[SevenNet-0 (machine-learned potential)] tetragonal CaZn2GeSi [I-4m2, No. 119]: volume per atom = 19 Å^3/atom
[r2SCAN] orthorhombic VMnIrNi [Pmmm, No. 47], uniaxial strain ε = +1% along [100] (remark: doubtful): volume per atom = 13 Å^3/atom
[PET-MAD-S 1.6 (machine-learned potential)] hexagonal AlRh6Si4 [P-6m2, No. 187]: volume per atom = 14 Å^3/atom
[PET-OMAD-S (machine-learned potential)] orthorhombic ordered Sn0.125Ge0.125Si0.75 [Pmm2, No. 25], pressure: 1 GPa: volume per atom = 22 Å^3/atom
[r2SCAN] orthorhombic W5Ag [Cmmm, No. 65], under biaxial strain of +1% in the (001) plane: volume per atom = 16 Å^3/atom
[HISS] cubic Sm2Rh6BC [Fm-3m, No. 225]: volume per atom = 14 Å^3/atom
[HSE06] tetragonal CdSiN2 [I-42d, No. 122]: volume per atom = 12 Å^3/atom
[r2SCAN+D3(BJ)] β-zirconium nitride bromide: volume per atom = 19 Å^3/atom [lab value: ZrNBr (Pmmn): volume 21.37 Å³/atom (diffraction)]